Formula, Space group, System, Method, Theoretical band gap [eV], experiment
TaVMo, -, "(100)-oriented slab, ≈8-Å-thick layer with the outermost V substituted by Nb, indices in the ordered crystal's lattice basis", DFT (r2SCAN), 0.00, -
TaTe2, P-6m2, "sheet, 2 layers", HSE06+D3(BJ), 0.00, "bulk TaTe2 (C2/m): band gap 0 eV (metallic, no gap)"